First-principles data

Crystal; Space group; Case; Method; Remark; Result; experimental value
cubic Laves phase Mo₂Zr; -; -; LDA; -; mean atomic volume 17.5 A^3/atom; volume = 18.20 Å³/atom (diffraction)
Ga3Al5N3As5; Cm; -; PET-OMat-S (machine-learned potential); without LO-TO splitting; maximum zone-center phonon frequency (no LO-TO splitting) 663 cm⁻¹; -
orthorhombic TiSrO₃; Amm2; biaxial ε∥ = -1%, (010) plane; MACE-MPA-0 (machine-learned potential); -; "elastic strain energy 2.530 meV/atom; mean in-plane stress (negative in compression) -3.358 GPa"; -
trigonal Zn₂MgO₃; P3m1; -; PBEsol; doubtful; εs 8.4; -
monoclinic Zn₂CdMgO₄; Pm; [100], [010] shear strain component = +4.5%; PBEsol; -; electron effective mass m* 0.16 m_0; -
K2SrMn2F8; R-3m; -; r²SCAN; -; magnetic moment 0.00 μB/atom; -
orthorhombic PbSnGe₂; Pmm2; -; PBEsol; -; "unit-cell edge length a 4.288 Å; unit-cell parameter b 4.414 Å; c-axis lattice parameter 6.352 Å; volumetric mass density 6.508 g cm⁻³; avg. NN distance rNN 2.616 Å; minimum distance from Pb to its nearest neighbors 2.721 Å"; -
monoclinic TaYO₄; P2₁; biaxial ε∥ = +2.4%, (001) plane; PET-OMat-S+D3(BJ) (machine-learned potential); -; "elastic strain energy 14.60 meV/atom; mean in-plane stress (negative in compression) 7.979 GPa"; -